Computed values

LDA run on 2H-GaP, -0.8% [0001] uniaxial strain finished: calculated energy gap = 1.14 eV [measured: GaP (P63mc): band gap = 2.19 eV (nanostructure, film, 10 K, photoluminescence excitation)]
r2SCAN run on Zr2CN (P4/mmm), -3% uniaxial strain along [001] finished: density of electronic states g(E) within roughly 0.2 eV on either side of the Fermi level = 0.233 states/eV per atom, average Fermi velocity = 8.591 10⁵ m/s, E(ε) − E(0) = 18.74 meV per atom, stress along the uniaxial loading direction (positive for tension) = -16.81 GPa
SevenNet-0 (machine-learned potential) run on Ta2O5 (I4/mmm) finished: atomic volume = 19.3 A^3/atom [measured: Ta2O5 (Pmmm): volume = 12.73 Å³/atom (diffraction)]
LDA run on MoSeTe, 2D sheet (remark: doubtful) finished: VBM depth below vacuum = 5.08 eV